First-principles data

the Ca₂MnF₆(0001) surface in No. 164 was studied in r2SCAN+U, where its ionisation energy equals 6.55 eV.

Within derived from the RPA on formation and cohesion (on r2SCAN's orbitals), Cu3Au-type MnZn₃ is found to have a RPA formation energy of the compound per Zn atom of -0.08 eV.

SrLaTe2 in P-3m1 was studied in derived from r2SCAN and from the RPA on formation and cohesion (on r2SCAN's orbitals), where its formation energy difference (RPA − DFT) equals 0.096 eV atom⁻¹.

Within G0W0@r2SCAN, alpha-LiAlO₂ in No. 166 is found to have a theoretical difference between the direct and fundamental G0W0 band gaps without excitonic effects of 0.11 eV.

Within r2SCAN, Na2MoO4 in Fd-3m is found to have a G-modulus of 33 GPa and an elastic modulus of 85 GPa.

Within r2SCAN+rVV10, harmonic, TeO₃ in No. 167 is found to have a lowest zone-center optical phonon frequency from r2SCAN (imaginary modes shown as negative) of 227 cm⁻¹, a highest q = 0 phonon frequency from the analytic part of the r2SCAN dynamical matrix of 849 cm⁻¹, an ω_min at cell-doubling q-points (r2SCAN, negative if imaginary) of 95 cm⁻¹, a most negative vibrational frequency with the r2SCAN meta-GGA (0 if all frequencies are real) of 0 cm⁻¹, a highest r2SCAN phonon frequency of 878 cm⁻¹ and an average phonon frequency (r2SCAN) of 424 cm⁻¹.

In₃VO₆ in No. 148 was studied in r2SCAN+U, where its crystallographic density D_x equals 6.58 g/cm^3 and its E_hull (compound itself excluded from the hull) equals 31 meV/atom.

Within AFQMC on cohesion (with the RPA's size correction), Sr₂AlNbO₆ in No. 225 is found to have an atomisation energy per atom calculated with AFQMC of 6.385 eV atom⁻¹ and a correlation fraction of the cohesive energy (E_coh^corr/E_coh) of 36 %.

Within r2SCAN, Sr₃In₂O₅F₂ in No. 139 is found to have a G-modulus of 36 GPa and an elastic modulus of 96 GPa.

Ti10Sn3Sb3 in P-62m was studied in PBEsol, where its V/N equals 18.4 Å³ per atom.

KYBeF₆ in No. 11 (gap: G0W0) was studied in G0W0@r2SCAN, where its theoretical lowest direct QP bandgap (G0W0, before subtracting the exciton binding energy) equals 12.44 eV.

ordered Sn₀.₂₅Ge₀.₇₅Te in No. 221 was studied in r2SCAN+rVV10, where its G-modulus equals 41.4 GPa and its elastic modulus equals 98 GPa. As measured, Sn0.25Ge0.75Te (alloy, R3m) has a shear modulus of 16.5 GPa (resonant ultrasound spectroscopy at room temperature) and a Young's modulus of 42.9 GPa (resonant ultrasound spectroscopy at room temperature).